Ca4 Se3 Sr2 Te3 in C2/m / WC / calculated band-gap energy 1.67 eV
Al1 In1 P1 Sb1 in R3m / MN15-L (remark: doubtful: the gap is so narrow that the bands may be crossed or inverted) / calculated band-gap energy 0.12 eV
K2NiF4-type Ca2SiO4, ε = +2.4% along [110], all other strain components zero / B3PW91 / calculated band-gap energy 6.43 eV
BaGe2 in P-3m1, on the lattice of BaSi2 / HISS / calculated band-gap energy 0.00 eV; vs expt.: unstrained BaGe2 (orthorhombic, Pnma): band gap 1.0 eV
Lu1 Sc1 Te1 in P4/nmm / optB88-vdW / calculated band-gap energy 0.00 eV
Ge1 Li1 Ru1 Ta1 in F-43m / DFT (LDA) / calculated band-gap energy 0.64 eV
Pt1 Te2 in P-3m1, under biaxial strain of -1.6% in the (0001) plane / rev-vdW-DF2 / calculated band-gap energy 0.00 eV; vs expt.: Pt1 Te2 (1T monolayer, P-3m1): band gap 0.51 eV (monolayer, film, scanning tunneling spectroscopy)
Au2 Br2 Cs1 F4 Rb1 in Cm / DFT-PBEsol (remark: doubtful) / calculated band-gap energy 1.01 eV
Hf1 Pt1 S2 Se2 in C2/m / HISS+SOC / calculated band-gap energy 1.26 eV
ordered In0.25Ga0.75Sb in R3m / CAM-B3LYP / calculated band-gap energy 2.44 eV; vs expt.: In0.25Ga0.75Sb (alloy, F-43m): band gap 0.5 eV (polycrystal, 300 K, electrical and optical)
Mn2 Y1 Zn1 in R3m / BEEF-vdW / calculated band-gap energy 0.00 eV
Hf2Ta2CN3 in P4mm, on the lattice of Hf2Zr2CN3 / optB88-vdW / calculated band-gap energy 0.00 eV
TeO3 in R-3c / PBEsol+D3(BJ) / calculated band-gap energy 1.28 eV; vs expt.: optical gap 3.1 eV (at an unstated temperature, by diffuse reflectance)
Hf4 Mo1 Nb1 in Cmmm / DFT-HSE06 / calculated band-gap energy 0.00 eV
Ga2S2Te in I41md / DFT-HSE06 / calculated band-gap energy 3.04 eV
2H-SiC in P6_3mc, shear strain of +2.25% between the [11-20] and [1-100] directions / DD-RSH-CAM / calculated band-gap energy 3.40 eV; vs expt.: unstrained SiC (2H, P63mc): band gap 3.2 eV